First-principles data

B1WC run on Hg2CdMgTe4 (space group I-42m), Zn atom occupying a Hg lattice site (Zn_Hg), on 1 of 8 sublattice sites finished: calculated widest gap near the Fermi level = 1.135 eV, calculated gap between filled and empty levels = 1.135 eV
DFT (r2SCAN) run on Al5N3O3 (space group Pmm2), neutral missing O atom (V_O) (2-fold site), simulation box of 44 atoms finished: calculated widest gap near the Fermi level = 3.015 eV, calculated gap between filled and empty levels = 3.015 eV
r2SCANh run on Cd3MgPo4 (space group I-42m) finished: calculated widest gap near the Fermi level = 0.724 eV, calculated gap between filled and empty levels = 0.724 eV
HSEsol run on HgCdSTe (space group I2_12_12_1), neutral Hg-on-S antisite defect (Hg_S), simulation box of 32 atoms finished: calculated widest gap near the Fermi level = 0.388 eV
PBE0 run on Nb2SrBa3O9 (space group P-3m1) finished: calculated widest gap near the Fermi level = 5.325 eV, calculated gap between filled and empty levels = 5.325 eV
hybrid DFT (HSE06) run on PuNa5O6 (space group C2/m), neutral missing Na atom (V_Na) (site 2 of 3), simulation box of 36 atoms finished: calculated widest gap near the Fermi level = 1.607 eV, calculated gap between filled and empty levels = 0.253 eV, net spin moment of the cell = 2 μB, largest spin moment on one atom = 1.569 μB
DD-r2SCANH run on sodium bismuth titanate (space group P4mm), Sn atom occupying a Bi lattice site (Sn_Bi), on 1 of 4 sublattice sites (remark: doubtful) finished: calculated widest gap near the Fermi level = 2.115 eV [lab value: undoped NaBiTi2O6 (alloy, R3c): band gap = 3.26 eV (diffuse reflectance)]
TASK run on ZrLa2CaO6 (space group R3), Ce atom occupying a La lattice site (Ce_La) (site 2 of 2), on 1 of 6 sublattice sites finished: calculated widest gap near the Fermi level = 4.102 eV, calculated gap between filled and empty levels = 0.963 eV
PBEsol+D3(BJ) run on Al3As2Sb (space group P1), Sn atom occupying an Al lattice site (Sn_Al) (site 4 of 6), on 1 of 12 sublattice sites finished: calculated widest gap near the Fermi level = 0.347 eV, calculated gap between filled and empty levels = 0.000 eV
HISS run on AlCuSSe (space group I2_12_12_1), P atom occupying a S lattice site (P_S), on 1 of 8 sublattice sites finished: calculated widest gap near the Fermi level = 1.941 eV, calculated gap between filled and empty levels = 1.251 eV, net spin moment of the cell = 1 μB, largest spin moment on one atom = 0.272 μB
DD-RSH-CAM run on ZrSrP2O8 (space group P-1), Y atom occupying a Zr lattice site (Y_Zr), on 1 of 4 sublattice sites finished: calculated widest gap near the Fermi level = 4.834 eV, calculated gap between filled and empty levels = 3.449 eV, net spin moment of the cell = 1 μB, largest spin moment on one atom = 0.638 μB
DFT (PBEsol) run on HgMgO2 (space group R-3m) finished: calculated widest gap near the Fermi level = 1.910 eV, calculated gap between filled and empty levels = 1.910 eV